intermetallic MoCr [Cmmm], (010) face, film 10.7 angstroms in thickness | PET-OMat-S (machine-learned potential) | E_surf 2.71 J m⁻²
intermetallic Mg3LaY2Ir3 [Amm2], (010) face, film 18.8 angstroms in thickness | HSE12 | E_vac − EF 2.93 eV
CdO [P63/mmc], (0001) surface, 9.5 Å film | r²SCAN+D4+SOC | calculated minimum vertical band gap 0.712 eV; vs experiment: bulk CdO (rock salt, Fm-3m): smallest direct gap = 2.3 eV
SnPt3S2Se6, neutral Se vacancy (site 6 of 6) in a sheet, 36-atom cell, from the pure elements | r2SCAN | energy of formation 2.19 eV
HfZrTiS6 (hafnium zirconium titanium sulfide) [Cm] | rVV10 | lowest ω_opt(Γ) (< 0 if imaginary) -76.52 1/cm
Ga2Al2AsSb3 [Pmm2], Si substituting for Ga (next to 2 As and 2 Sb), 1 in 8 | r2SCAN | calculated largest spacing between adjacent energy levels near the Fermi level 0.301 eV | calculated E_LUMO − E_HOMO 0.000 eV
TiCrCl6 (titanium chromium chloride), atomically thin sheet | HSE06 | largest local magnetic moment (spin contribution) 2.977 μB
FeBi2F8 (iron bismuth fluoride) [C2/m], (100) face, film 9.3 angstroms in thickness | PBEsol | calculated band-gap energy 0.00 eV
YZrB4 (yttrium zirconium boride) [P6/mmm], (11-20) face, film 9.6 angstroms in thickness | PBEsol | density of states N(E) averaged over approximately EF ± 0.2 eV 0.367 states/eV per atom
ScRbSe2O6 [P63mc], S replacing O (SO) (4-fold site), substitution level 1/24 | HSE06 | calculated largest spacing between adjacent energy levels near the Fermi level 4.487 eV | calculated E_LUMO − E_HOMO 4.487 eV; vs experiment: undoped ScRbSe2O6 (P63mc): optical gap = 4.9 eV (298 K, UV-vis diffuse reflectance)
ordered In0.75Al0.25P0.5As0.5 [C2], neutral Cu interstitial (Cu_i), 32-atom supercell, referenced to the pure elements | HSE06 (remark: doubtful: it includes the strain energy of another functional's geometry) | energy of formation 1.79 eV
ordered Cd0.25Hg0.25Zn0.5S [I-4], neutral Hg-on-Cd antisite (HgCd), 32-atom supercell, referenced to the pure elements | r2SCAN | energy of formation 1.20 eV
SrGeN2 [P21/c], neutral Ge interstitial, 32-atom cell, from the pure elements | HSE06 | energy of formation 4.28 eV
BaVO3 (barium vanadium oxide) [R-3m] | r2SCAN | density of states N(E) averaged over approximately EF ± 0.4 eV 0.353 states/eV per atom | spin polarisation of the electronic states near the Fermi level 93.21 % | largest local magnetic moment (spin contribution) 0.940 μB
AuGaS2 (gold gallium sulfide) [Cc], Sn replacing Ga (SnGa), substitution level 1/8 | r2SCAN | total magnetization of the cell 1 μB | largest local magnetic moment (spin contribution) 0.174 μB
alpha-Sb2Te3, Mn replacing Sb (MnSb), substitution level 1/14 | r²SCAN0 (remark: doubtful) | calculated largest spacing between adjacent energy levels near the Fermi level 0.625 eV | calculated E_LUMO − E_HOMO 0.625 eV; vs experiment: undoped Sb2Te3 (rhombohedral, R-3m): band gap = 0.3 eV